At the PBE+D3(BJ) level, the (11-20) surface of InGa2P3 (P3m1) (3.9 Å film) (remark: doubtful: it includes the strain energy of another functional's geometry) shows a surface energy of 0.77 J m⁻².

At the HSE06@PBE level, Cd2As3I (C2/c, #15) shows a theoretical direct band gap of 1.712 eV.

According to r2SCAN, a (010)-oriented Rh2SiGe surface (Pmc21, #26) (12.9 Å thick layer) has an E_vac − EF of 4.54 eV.

According to PBE, tin at the aluminum position (next to 4 Co and 4 Ni) in IrCo2Ni2Al5 (R3m, #160) (Sn doping level: 20%) has an electronic density of states near the Fermi level (within about 0.4 eV) of 0.568 states/eV per atom, a net spin magnetisation per cell of 0.000 μ_B and a maximum site-projected spin moment of 0.000 μ_B.

According to MS2, a (11-20)-oriented Na2ClBr surface (R-3m, #166) (10.4 Å thick layer) has a theoretical direct band gap of 4.412 eV.

At the PBEsol level, a (010)-oriented tantalum pentoxide surface (Cmmm, #65) (6.5 Å thick layer) shows a theoretical direct band gap of 2.962 eV. In the lab, bulk Ta2O5 (Amm2) shows a band gap of 4.0 eV (powder, diffuse reflectance).

According to r2SCAN, a two-dimensional crystal of 1T-platinum diselenide (2 layers thick) has an IP of 5.05 eV.

According to PBEsol, zinc-blende InSb (F-43m) has a mean atomic volume of 34.7 Å³ per atom. Experimentally, it has a volume of 34.12 Å³/atom (diffraction).

At the WC level, InCu3O2 (R-3m) shows a stiffness matrix element C44 of 2.30 GPa.

At the PBEsol level, boron at the carbon position (site 3 of 3) in GeSi8C3 (P3m1, #156) (on 1 of 9 sublattice sites) shows a unit-cell edge length a of 3.393 Å, a c-axis lattice parameter of 17.87 Å, a mean distance between the dopant and its 4 nearest neighbours of 2.053 Å and a ΔV/V (per-atom volumes) of 0.888 %.

According to r2SCAN, KAu4Ge2 (I4/mcm, #140) has a theoretical bandgap of 0.00 eV.

At the WC level, a (001)-oriented fcc zirconium surface (6.7 Å thick layer) shows an E_vac − EF of 3.84 eV. In the lab, Zr (phase not stated) shows a work function of 4.12 eV (Richardson plot, bulk metal, thermionic emission).

At the PBE level, a (001)-oriented perovskite lanthanum indate surface (5.8 Å thick layer) shows an E_vac − E_CBM of 2.58 eV.

According to LDA, GeSi3 (C2/m, #12) has a unit-cell edge length a of 12.79 Å, a length of lattice vector b of 3.863 Å, a c-axis lattice parameter of 6.683 Å, a theoretical density of 3.205 g/cm^3, a nearest-neighbor distance averaged over all atoms of 2.348 Å and a β (conventional cell) of 100.0 °.

At the PET-OMat-S (machine-learned potential) level, aluminum at the niobium position in SnNbS4 (P3m1, #156) (on 1 of 4 sublattice sites) (remark: doubtful: it includes the strain energy of another functional's geometry) shows a substitutional energy of 0.33 eV.

At the r2SCAN level, a (11-20)-oriented CuPt-ordered InGaSb2 surface (R3m, #160) (4.5 Å thick layer) shows an IP of 5.05 eV.